First-principles data

| Compound | Space group | Functional | Volume [Å³/atom] | measured |
|---|---|---|---|---|
| CaFe2P2 | I4/mmm | PBEsol | 14 | volume = 14.84 Å³/atom (diffraction) |
| monoclinic Fe5Li2S8 | C2 | r2SCAN | 20 | - |